Calculated properties

With PBE0, we obtain for Zn₃Hg₃S₄Se₂ in P1 a calculated band gap of 1.88 eV.
Calculations on YAl₅N₆ in C2/m with BLYP (remark: doubtful) yield an electron effective mass of 0.42 m_e.
Calculations on Pb₂SnSiCl₁₂ in C2 with optB86b-vdW yield an electron effective mass of 1.51 m_e.
Calculations on the point defect Bi_Ti in Ba₂TiRuO₆ in P4/mmm (sublattice concentration 1/4) with DFT-PBE (remark: doubtful) yield a substitution energy of 7.75 eV.
Calculations on a (112̄0)-oriented Al₃NPAs surface in P3m1 (3.7 Å slab) with DFT-PBEsol yield an ionization potential of 5.58 eV.
With DFT-PBE, we obtain for the point defect V_Cu (q = 0) in RuCu₂Al₆ in P3̄m1 (pure-element reservoirs, 36-atom supercell) a formation energy of 0.95 eV.
Calculations on a sheet of SnPtS2Se2 in C2/m (2 layers) with DFT (LDA) yield an electron affinity of 5.13 eV.
Calculations on Si₃C₅ in P4̄3m with GFN1-xTB (tight binding) yield a highest zone-centre vibration of the computed cell of 826.6 cm⁻¹ and an energy of mixing from C and Si in the Fd-3m structure of 367.9 meV/atom.
With PET-OMat-S (machine-learned potential), we obtain for a (1 1 0)-oriented TaVRu₂ surface in P4/mmm (10.3 Å slab) a surface energy of 2.57 J/m2.
With DFT-r2SCAN, we obtain for a (1 0 0)-oriented Cd₃Se₂S surface in Imm2 (6.5 Å slab) an electron affinity of 4.07 eV.
With DFT-PBE, we obtain for a (11-20) film of PdAu (about 7 Å thick ({110} on the underlying cubic axes), with Pt for the outermost Pd) (remark: doubtful) a density of states within about 0.2 eV of the Fermi level of 0.956 states/eV per atom.
With rev-vdW-DF2, we obtain for a (0 1 0)-oriented WMo₂ surface in Fmmm (4.4 Å slab) a calculated band gap of 0.00 eV.
Experimentally, ZrBr4 (cubic, Pa-3) has a formation enthalpy of -760.7 kJ/mol (298 K). Calculations on ZrBr₄ in P2/c with PET-MAD-S 1.6+D3(BJ) (machine-learned potential) yield a formation energy of -1.82 eV/atom.
Calculations on the (100) surface of AgCuIn2S4 in I-4 (14.0 Å film) with DFT-PBEsol yield an electron affinity of 4.29 eV.
With PW91, we obtain for a (1 1 0)-oriented half-Heusler HfNiSi surface (6.1 Å slab) (remark: doubtful: it includes the strain energy of another functional's geometry) a surface energy of 2.45 J/m2.
With DFT-r2SCAN, we obtain for a (112̄0)-oriented B₂NP surface in R3m (10.1 Å slab) (remark: doubtful: it includes the strain energy of another functional's geometry) a surface energy of 0.43 J/m2.
With DFT-PBEsol, we obtain for a (1 1 0)-oriented β-NiAl surface (8.1 Å slab) a density of states within about 0.2 eV of the Fermi level of 0.491 states/eV per atom.
Calculations on LiLaTi₂O₆ in Pmm2 with DFT-r2SCAN yield a calculated widest gap near the Fermi level of 2.597 eV and a calculated gap between filled and empty levels of 2.597 eV.
Experiment gives Sc0.25Al0.75N (alloy, wurtzite, P63mc) a static permittivity of 22 (film, along c, 300 K, capacitance-voltage). Calculations on ordered Sc₀.₂₅Al₀.₇₅N in P4̄3m with DFT-PBE yield a static dielectric constant of 10.1.
With DFT-PBE, we obtain for IrNiSi₂ in Pmm2 a density of states within about 0.2 eV of the Fermi level of 0.284 states/eV per atom and a mean Fermi velocity of 5.442 10⁵ m/s.
Calculations on the (11-20) surface of Mg2AsI in R3m (8.8 Å film) with DFT-HSE06 yield an electron affinity of 3.53 eV.
Calculations on the point defect Al_Sn in Pt₃Sn in Cmmm (doped at 1 in 8, biaxially strained by -1.5% in the (110) plane) with DFT-PBEsol (remark: doubtful) yield a density of states within about 0.4 eV of the Fermi level of 0.334 states/eV per atom.
Calculations on Pt₂Cu₃ in R3̄m with DFT-PBE yield a calculated band gap of 0.00 eV.
With DFT-PBEsol, we obtain for a (1 0 0)-oriented Hf₄AuZn surface in C2/m (17.0 Å slab) a surface energy of 2.76 J/m2.
Calculations on Ga₂AsBi in R3m with DFT (LDA) yield a lattice constant a of 4.189 Å and a lattice constant c of 20.70 Å.
Calculations on the (11-20) surface of Ga5As2Sb3 in R3m (4.2 Å film) with DFT-PBE yield an ionization potential of 4.84 eV.
With AM05, we obtain for the point defect Te_In (q = 0) (5-fold site) in a sheet of In₂Al₂Se₃Te₃ (periodic cell with 20 atoms) (remark: doubtful) a work function of 4.70 eV.
Measurements on NbC (Fm-3m) find a mean surface energy of 2.35 J/m². Calculations on a (0 0 1)-oriented cubic NbC surface (17.9 Å slab) with DFT-r2SCAN yield a surface energy of 1.51 J/m2.
With DFT-r2SCAN, we obtain for the (11-20) surface of MgCdS2 in R-3m (11.4 Å film) a mean distance to the nearest neighbour of 2.529 Å, a distance between the film's outermost nuclei of 9.571 Å and a shortest distance between two atoms of 2.423 Å.
With PET-OMAD-S (machine-learned potential), we obtain for HfZr₂TiSi₄ in Pm a volume of 16.5 Å³/atom.
Calculations on a (1 1 0)-oriented chalcopyrite MgGeP₂ surface (8.2 Å slab) with SCAN yield an electron affinity of 4.45 eV.
With DFT (LDA), we obtain for the (001) surface of rock-salt ZnO in Fm-3m (6.5 Å film) (remark: doubtful: it includes the strain energy of another functional's geometry) a surface energy of 1.05 J/m2.